Computed values

Formula, Space group, Case, lab value, Functional, Remark, Result
LaAgO, P4/nmm, "(100) surface, 6.0 Å film", -, HISS+SOC, doubtful: it includes the strain energy of another functional's geometry, surface energy 0.82 J/m²
tungsten arsenide (WAs2), "C2/m, #12", "substitutional Y impurity at the W site, 1-in-12 replacement", -, r2SCAN meta-GGA, -, density of states within about 0.4 eV of the Fermi level 0.376 states/eV per atom
Cd3Zn2SeTe4, F222, "Sb substituting for Te (next to 2 Cd and 2 Zn), 1 in 12", -, r2SCAN meta-GGA, -, lattice constant a 6.227 Å; lattice constant b 6.250 Å; lattice constant c 31.92 Å; mean distance from the doped site to its 4 nearest neighbours 2.679 Å; change in volume per atom -0.203 %
Cs2ZnPo2, "C2/c, #15", "substitutional Rb impurity at the Cs site, 1-in-12 replacement", -, r2SCAN meta-GGA, -, lattice constant a 10.88 Å; lattice constant b 15.59 Å; lattice constant c 7.382 Å; mean distance from the doped site to its 8 nearest neighbours 3.887 Å; change in volume per atom -0.760 %
hafnium titanium nitride (HfTiN2), "P6_3/mmc, #194", "neutral Ti vacancy defect, 32-atom simulation cell", -, MS1, -, density of states within about 0.4 eV of the Fermi level 0.196 states/eV per atom
Pb4Zn3SnSe4Te4, C2/m, -, -, DFT (PBEsol), -, density of states within about 0.4 eV of the Fermi level 0.178 states/eV per atom
AlBAs2 (100) surface, "P-4m2, #115", 5.5 Å thick film, -, r2SCAN+D3(BJ)-ATM, doubtful, work function 5.13 eV
intermetallic YAg8 (101) surface, "I4/mmm, #139", 7.6 Å thick film, -, SCAN+rVV10, -, work function 4.12 eV
intermetallic RuCoNi2 (10-10) surface, "R-3m, #166", 6.6 Å thick film, -, r2SCAN meta-GGA, -, density of states within about 0.2 eV of the Fermi level 1.266 states/eV per atom; spin polarisation near the Fermi level -44.47 %; largest spin moment on one atom 2.075 μB
Ag2HgGeSSe3, Cm, "(010) surface, 16.6 Å film", -, DFT-LDA, doubtful: it includes the strain energy of another functional's geometry, surface energy 0.47 J/m²
lead oxide (Pb3O4), "Pbam, #55", "substitutional Ru impurity at the Pb site (site 2 of 2), 1-in-12 replacement", Pb3O4 (P42/mbc): band gap 2.1 eV (n-type), DD-r2SCANH, -, calculated widest gap near the Fermi level 1.615 eV; calculated gap between filled and empty levels 1.615 eV
spinel ZnGa2O4, "Fd-3m, #227", "substitutional Re impurity at the Ga site, 25% Re-doped", -, r2SCAN meta-GGA, "doubtful: the moment doesn't fit the electron count, so bands are partly filled on this k-mesh", net spin moment of the cell 2.139 μB; largest spin moment on one atom 1.308 μB
intermetallic In3SnBi, "C2/m, #12", -, -, HSE12s+SOC, -, calculated band gap 0.00 eV
L12 AuCu3, Pm-3m, "Al substituting for Cu, 1 in 24", -, r2SCAN+rVV10+SOC, doubtful: it includes the strain energy of another functional's geometry, substitution energy -0.79 eV
L21 MgNi2Sb, -, "substitutional Ge impurity at the Sb site, 1-in-8 replacement", -, PET-MAD-S 1.6 (machine-learned potential), -, substitution energy -0.21 eV
sodium selenide (NaSe), "P6_3/mmc, #194", "(11-20) surface plane, 7.0 Å thick film", -, HISS, -, electron affinity 3.05 eV
BaBF5 (100) surface, "Pmn2_1, #31", 9.9 Å thick film, -, HSE06 hybrid DFT, -, mean distance to the nearest neighbour 1.717 Å; distance between the film's outermost nuclei 9.262 Å; shortest distance between two atoms 1.365 Å
CsCuF3, P4/mbm, "(100) surface, 6.4 Å film", -, r2SCAN+rVV10, -, electron affinity 5.40 eV
tantalum selenide (TaSe2), "C2/m, #12", -, -, MACE-MPA-0 (machine-learned potential), doubtful: it includes the strain energy of another functional's geometry, formation energy -0.80 eV per atom
intermetallic Ti2TaAl3 (010) surface, "Cmmm, #65", 5.9 Å thick film, -, HSE06 hybrid DFT, -, work function 4.21 eV
IrSn4, Ccce, "(010) surface, 11.5 Å film", "bulk IrSn4 (I41/acd): band gap 0 eV (a metal, no gap)", r2SCAN meta-GGA, -, calculated band gap 0.00 eV
K2CaMgAs2, P-4m2, "Sn substituting for As, 1 in 8", -, DFT-LDA, -, net spin moment of the cell 1 μB; largest spin moment on one atom 0.181 μB
Si7C, "I-42m, #121", "neutral Si vacancy defect (site 1 of 3), 32-atom host supercell, Si-rich regime", -, HSE06 hybrid DFT, doubtful: it includes the strain energy of another functional's geometry, formation energy 3.88 eV
Cs3RbTe2Cl8Br4, "P-4m2, #115", -, -, HSE06 hybrid DFT, -, calculated band gap 3.05 eV